## Ga4As2NSb [No. 6]
PET-OMat-S (machine-learned potential) results
Hill-averaged shear modulus GH: 36.78 GPa
modulus of elasticity (Hill average): 92.44 GPa

## LiBrF6 [No. 148]
PBEsol results
Hill-averaged shear modulus GH: 4.08 GPa
modulus of elasticity (Hill average): 10.37 GPa
second-order elastic constant C11: 6.31 GPa
second-order elastic constant C12: 2.61 GPa
second-order elastic constant C13: 4.17 GPa

## HfNbO4 [No. 18]
PET-OMat-S (machine-learned potential) results
Hill-averaged shear modulus GH: 66.71 GPa
modulus of elasticity (Hill average): 180.2 GPa
Poisson's ratio νH in the Hill approximation: 0.350
isotropic aggregate VP: 6.221 km/s
transverse wave speed cT in a polycrystalline solid: 2.985 km/s
Debye temperature from elastic constants: 431.8 K

## Li2MgPb [P63/mmc]
PW91 results
Hill-averaged shear modulus GH: 20.23 GPa
modulus of elasticity (Hill average): 48.60 GPa
second-order elastic constant C11: 71.53 GPa
second-order elastic constant C12: 25.26 GPa
second-order elastic constant C13: 0.42 GPa
second-order elastic constant C33: 56.30 GPa

## WNb [No. 221], under 4 GPa
PET-OMat-S (machine-learned potential) results
Hill-averaged shear modulus GH: 60.88 GPa
modulus of elasticity (Hill average): 168.6 GPa
second-order elastic constant C11: 358.2 GPa
second-order elastic constant C12: 187.4 GPa
second-order elastic constant C44: 48.40 GPa
Poisson's ratio νH in the Hill approximation: 0.385

## Ti2Ni2AlSb [No. 160]
PET-OMat-S (machine-learned potential) results
Hill-averaged shear modulus GH: 72.66 GPa
modulus of elasticity (Hill average): 180.7 GPa
second-order elastic constant C11: 210.7 GPa
second-order elastic constant C12: 68.05 GPa
second-order elastic constant C13: 71.14 GPa
second-order elastic constant C33: 215.3 GPa

## Cd2SeTe [No. 160]
Stillinger-Weber (force field) results
Hill-averaged shear modulus GH: 24.29 GPa
modulus of elasticity (Hill average): 62.25 GPa
second-order elastic constant C11: 81.58 GPa
second-order elastic constant C12: 31.40 GPa
second-order elastic constant C13: 28.66 GPa
second-order elastic constant C33: 86.05 GPa

## Sr2AlBiO6 [No. 123]
SevenNet-l3i5 (machine-learned potential) results
Hill-averaged shear modulus GH: 84.24 GPa
modulus of elasticity (Hill average): 206.3 GPa
second-order elastic constant C11: 259.2 GPa
second-order elastic constant C12: 64.57 GPa
second-order elastic constant C13: 59.38 GPa
second-order elastic constant C33: 238.8 GPa

## gallium arsenide (GaAs)
LDA results
Hill-averaged shear modulus GH: 44.43 GPa
modulus of elasticity (Hill average): 111.5 GPa
second-order elastic constant C11: 117.0 GPa
second-order elastic constant C12: 55.36 GPa
second-order elastic constant C44: 56.77 GPa
lab value: shear modulus 46.6 GPa, Young's modulus 119 GPa (single crystal), C11 118.1 GPa (zincblende, single crystal, pure), C12 53.72 GPa (β-ZnS type, single crystal, 298 K), C44 59.4 GPa (zincblende, single crystal, pure)

## InAlGaSb3 [No. 8]
PET-MAD-S 1.6 (machine-learned potential) results
Hill-averaged shear modulus GH: 25.46 GPa
modulus of elasticity (Hill average): 64.67 GPa
Poisson's ratio νH in the Hill approximation: 0.270
Vickers hardness HV from an empirical formula: 3.845 GPa
isotropic aggregate VP: 3.967 km/s
transverse wave speed cT in a polycrystalline solid: 2.227 km/s

## In2PAs [No. 115]
SevenNet-l3i5+D3(BJ) (machine-learned potential) results
Hill-averaged shear modulus GH: 27.98 GPa
modulus of elasticity (Hill average): 72.71 GPa
second-order elastic constant C11: 101.3 GPa
second-order elastic constant C12: 33.89 GPa
second-order elastic constant C13: 45.77 GPa
second-order elastic constant C33: 90.74 GPa

## TaTiN2 [No. 174]
MACE-MPA-0 (machine-learned potential) results
Hill-averaged shear modulus GH: 109.8 GPa
modulus of elasticity (Hill average): 290.5 GPa
second-order elastic constant C11: 416.7 GPa
second-order elastic constant C12: 225.1 GPa
second-order elastic constant C13: 164.0 GPa
second-order elastic constant C33: 521.5 GPa

## GaNbCGe [No. 160]
PET-OMAD-S (machine-learned potential) results
Hill-averaged shear modulus GH: 16.19 GPa
modulus of elasticity (Hill average): 46.34 GPa
second-order elastic constant C11: 128.3 GPa
second-order elastic constant C12: 81.18 GPa
second-order elastic constant C13: 104.9 GPa
second-order elastic constant C33: 242.3 GPa

## Mg3ZnO4 [No. 221]
rigid-ion Morse (force field) results
Hill-averaged shear modulus GH: 103.5 GPa
modulus of elasticity (Hill average): 258.8 GPa
E − E(P4/mmm): 0.59 meV per atom
Poisson's ratio νH in the Hill approximation: 0.251
isotropic aggregate VP: 8.346 km/s
transverse wave speed cT in a polycrystalline solid: 4.816 km/s

## hcp technetium
MACE-MPA-0 (machine-learned potential) results
Hill-averaged shear modulus GH: 87.19 GPa
modulus of elasticity (Hill average): 237.9 GPa
energy relative to fcc: -84.30 meV per atom
Poisson's ratio νH in the Hill approximation: 0.364
isotropic aggregate VP: 6.071 km/s
transverse wave speed cT in a polycrystalline solid: 2.805 km/s
lab value: shear modulus 123 GPa (hcp, polycrystal, 298 K), Young's modulus 322 GPa (hcp, polycrystal, 298 K), Poisson's ratio 0.31 (hcp), longitudinal speed of sound 6220 m/s (hcp, polycrystal, 298 K), transverse speed of sound 3270 m/s (hcp, polycrystal, 298 K)

## YAg4In [No. 216]
PET-OMat-S (machine-learned potential) results
Hill-averaged shear modulus GH: 30.04 GPa
modulus of elasticity (Hill average): 79.86 GPa
second-order elastic constant C11: 105.5 GPa
second-order elastic constant C12: 64.22 GPa
second-order elastic constant C44: 38.67 GPa